DFT results

divanadium pentoxide (V2O5) (space group Pnma), point defect Va_V^0 (5-fold site), O-rich environment, 28 atoms per supercell by DFT (r2SCAN) (remark: doubtful: it includes the strain energy of another functional's geometry) => formation energy 4.16 eV
TiMoN (space group I41md), (110) surface, 7.4 Å film by DFT (r2SCAN) => work function 3.45 eV
molybdenum mononitride (MoN) (space group P3m1), point defect N_i^0, Mo-rich environment, 36 atoms per supercell by DFT (PBEsol) => formation energy 4.00 eV
Ti2Ni2GeSi (space group P21/m), (010) surface, 5.5 Å film by DFT (r2SCAN) => mean distance to the nearest neighbour 2.379 Å, distance between the film's outermost nuclei 4.107 Å, shortest distance between two atoms 2.253 Å
CaCo2P2 (space group I4/mmm), (100) surface, 3.8 Å film by DFT (r2SCAN) (remark: doubtful) => work function 3.96 eV
(11-20)-oriented InGaBAs3 surface (space group P3m1), d_slab = 7.9 Å by DFT (r2SCAN) => electron affinity 4.12 eV
(11-20)-oriented In2PAs surface (space group P3m1), d_slab = 4.2 Å by HSE06@PBE => electron affinity 3.33 eV
(100)-oriented TiMoGeSi3 surface (space group C2), d_slab = 4.1 Å by PET-OMat-S (machine-learned potential) => surface energy 1.54 J/m2
HfZrN2 (space group P-6m2) by DFT (PBEsol) (remark: doubtful: it includes the strain energy of another functional's geometry) => formation energy -1.88 eV/atom
(0001)-oriented Fe2Ni surface (space group P-3m1), d_slab = 9.7 Å by DFT (PBEsol) => density of states within about 0.2 eV of the Fermi level 1.171 states/eV per atom, spin polarisation near the Fermi level -71.34 %, largest spin moment on one atom 2.953 μB
tantalum(III) nitride (TaN), (11-20)-oriented film, ~9 Å thick by DFT (PBEsol) => density of states within about 0.2 eV of the Fermi level 0.502 states/eV per atom
CoP, (100) film, about 8 Å thick, with B for the outermost P by DFT-LDA => work function 5.42 eV
zinc monoselenide (ZnSe), (110) surface plane, d_slab = 8.1 Å by DFT (PBE) => ionization potential 5.73 eV [expt.: ionisation energy = 6.82 eV ((110) face)]
zincblende aluminium nitride by DFT (PBEsol) => volume 10.5 Å³/atom [expt.: AlN (P63mc): volume = 10.43 Å³/atom (diffraction)]
GaAlPSb (space group R3m), point defect As_P, site fraction 1/7 by vdW-DF2 => density of states within about 0.4 eV of the Fermi level 0.049 states/eV per atom
(0001)-oriented alpha-dirhodium trioxide surface, d_slab = 4.6 Å by optB88-vdW (remark: doubtful: the gap is so narrow that the bands may be crossed or inverted) => calculated smallest direct gap 0.216 eV [expt.: bulk Rh2O3 (III, Pbca): band gap = 1.2 eV]
Ru2FeSn (space group Fm-3m), neutral Ru vacancy, 32-atom cell, from the pure elements by DFT (PBEsol) => formation energy 0.50 eV
(11-20)-oriented MgZnO2 surface (space group P3m1), d_slab = 6.5 Å by DFT (PBEsol) => ionization potential 5.69 eV
(100)-oriented CoNbO4 surface (space group C2/m), d_slab = 11.5 Å by PBEsol+U (remark: doubtful: the cells may differ in a second way, such as a distortion that only some of them made, so their differences needn't come from the stated change) => electron affinity 6.41 eV
Ca3Ag (space group Pm-3m) by DFT (r2SCAN) => formation energy 0.00 eV/atom
SnPtSSe3 (space group P3m1), P substituting for S, 1 in 4 by SevenNet-0 (machine-learned potential) (remark: doubtful: it includes the strain energy of another functional's geometry) => substitution energy 1.08 eV
(010)-oriented TiMoGe2 surface (space group P-6m2), d_slab = 9.1 Å by DFT (PBE) => surface energy 1.60 J/m2
HgZn4Se3Te2 (space group R3m) by Stillinger-Weber (force field) => shear modulus (Hill average) 25.36 GPa, Young's modulus (Hill average) 67.63 GPa, elastic constant C11 114.9 GPa, elastic constant C12 55.66 GPa, elastic constant C13 44.56 GPa, elastic constant C33 94.31 GPa
La2Pt3AuSi4 (space group C2), point defect Ge_Si (site 1 of 2), site fraction 1/12 by DFT (PBE) (remark: doubtful: it includes the strain energy of another functional's geometry) => substitution energy 0.36 eV
(11-20)-oriented GeSiCSn surface (space group R3m), d_slab = 3.7 Å by DFT (PBEsol) => surface energy 0.94 J/m2
(100)-oriented HfSnO4 surface (space group C2/m), d_slab = 15.8 Å by DFT (r2SCAN) => mean distance to the nearest neighbour 2.046 Å, distance between the film's outermost nuclei 13.94 Å, shortest distance between two atoms 2.029 Å
fluorite-type CoSi2 (space group Fm-3m), (110) surface, 5.6 Å film by DFT (PBEsol) => surface energy 1.96 J/m2
LuN (space group Fm-3m), (001) surface, 14.1 Å film by DFT (PBEsol) => surface energy 1.32 J/m2
K2TaNbO6 (space group Fm-3m), point defect Vac_K^0, 40 atoms/cell by DFT (r2SCAN) => mean outward shift of the defect site's first shell of neighbours 0.020 Å, largest shift of a host atom 0.153 Å
Cu4Mn2SiGeS8 (space group Pm) by DFT (PBE) => hole mass (harmonic mean over directions) 0.478 m_e, largest spin moment on one atom 4.175 μB, energy of mixing from Cu2MnGeS4 and Cu2MnSiS4 in the Pmn21 structure 0.858 meV/atom
anhydrous calcium sulfate (CaSO4) (space group F-43m), (110) surface plane, d_slab = 9.0 Å by DFT (r2SCAN) => electron affinity 2.11 eV
2H-plumbous iodide, two-dimensional (2D) nanosheet, 3 layers thick by HSE06@PBE => calculated smallest direct gap 2.958 eV [expt.: bulk PbI2 (P-3m1): band gap = 2.32 eV (298 K, direct)]